GdAg2 (space group I4/mmm) by r2SCAN+rVV10 (remark: in its own antiferromagnetic order) -> total magnetic moment per atom 0.00 μ_B/atom
Bi2MnTe4 (space group R-3m) by revTPSS (remark: without LO-TO splitting) -> highest-frequency Γ mode without LO–TO splitting 151 cm-1
pyrite-type OsSe2 by revPBE+D3 -> formation energy from the elements -0.27 eV/atom [expt.: formation enthalpy = -120.1 kJ/mol (cubic, 298 K)]
Gd2O3 (space group Ia-3) by vdW-DF2 -> a-axis length 11.043 Å [expt.: a = 10.813 Å]
Na2Ti3O7 (space group P21/m) by vdW-DF-cx -> a-axis length 8.588 Å, cell length b 3.797 Å, lattice parameter c 9.111 Å, angle between the a and c axes 101.81 deg
Rh2VSn (space group I4/mmm) by DFT-PBE -> V spin moment 1.12 μB
CsInCl3 (space group I4/m) by HSEsol -> computed energy band gap 2.70 eV [expt.: optical gap = 3.0 eV (charge-ordered distorted double perovskite, 300 K, optical absorbance)]
Mg7Si4O14(OH)2 (space group C2) by vdW-DF3-opt2 -> B_0 140 GPa [expt.: Mg1.75SiH0.5O4 (alloy, wadsleyite, Imma): bulk modulus = 153 GPa (single crystal, hydrous; K0' fixed at 4, single-crystal X-ray diffraction)]
AlSb (space group F-43m) by PET-OMAD, Reuss's bound at 300 K, on a structure that the potential relaxed and DFT didn't -> B_0 51 GPa [expt.: bulk modulus = 58.17 GPa]
wulfenite (PbMoO4) (space group I41/a) by r2SCAN+D4 -> static dielectric constant 29.5 [expt.: static permittivity = 40 (wulfenite, along c, mineral, radio to microwave frequency)]
L12 LiAl3 by rVV10 -> a-axis length 4.017 Å [expt.: a = 4.01 Å (δ' (L12))]
BeAl2O4 (space group Pnma) by PBE0 -> V/N 8.1 Å^3/atom [expt.: volume = 8.12 Å³/atom (298 K, diffraction)]